formula; symmetry; case; functional; remark; result; measured
In2BiF; P4/nmm; -; PBEsol; -; "density 7.657 g/cm3; average nearest-neighbor distance 2.776 Å; length of lattice vector a 4.031 Å; c-axis length 12.21 Å; average of the 5 shortest interatomic distances from the Bi site 3.108 Å"; -
In5GaBi6; P-4m2; -; PET-OMAD-S (machine-learned potential); -; incompressibility 41 GPa; -
PbSiGe2; R3m; -; PBE; -; mean atomic volume 27 A^3/atom; -
SnPt2S6; P-31m; +1% biaxial strain parallel to (0001); GLLB-SC; -; direction-averaged hole mass m_h (harmonic mean) 0.735 m_e; -
HfZrGe2O8; Cm; on the lattice of HfZrTi2O8; r2SCAN; -; "lowest optical phonon frequency at Γ (imaginary shown as negative) 107.3 cm-1; average high-frequency dielectric constant 3.874; mean long-wavelength refractive index 1.968"; -
InSc2N3; P3m1; -; PET-OMAD-S (machine-learned potential); -; mean atomic volume 15 A^3/atom; -
In2Al2PAs3; Cm; -; PBEsol; -; mean atomic volume 25 A^3/atom; -
VCuCl2F; C2/m; at p = 1.5 GPa; PET-OMat-S (machine-learned potential); -; mean atomic volume 18 A^3/atom; -
CsAgCl2; Cmcm; -; PBE; -; E_form -1.2 eV atom⁻¹; -
zinc-blende GaAs; F-43m; -; r2SCAN; without LO-TO splitting; highest optical phonon frequency at Γ 265 cm-1; highest zone-centre phonon = 269.1 cm⁻¹ (polycrystal, 295 K, micro-Raman)
Ga7PAs6; R3m; -1.2% biaxial strain in the (0001) plane; PBE; -; m_e* 0.03 m_e; -
Ag3AlO3; R32; -; r²SCAN+rVV10; -; calculated band gap E_g 0.0 eV; -
PdAuAg2; Pmm2; -2% biaxial strain parallel to (001); EAM (force field); -; "energy relative to the unstrained structure 7.784 meV/atom; mean in-plane normal stress in the tension-positive convention -3.916 GPa"; -
InGaAl2S6; Cm; -; HSE06; -; calculated min. direct gap 2.150 eV; -
L12 Pd3Pt; -; -; revPBE; -; "average DOS within approximately ±0.2 eV of the Fermi level 2.022 states/eV per atom; average electron speed at the Fermi level 2.531 10⁵ m/s; Hill-averaged shear modulus G_H 50.31 GPa; Hill-averaged Young's modulus 138.0 GPa; elastic modulus C11 216.3 GPa; elastic modulus C12 159.6 GPa"; -
fluorite-type CoSi2; -; -; SevenNet-0 (machine-learned potential); without LO-TO splitting; highest optical phonon frequency at Γ 319 cm-1; -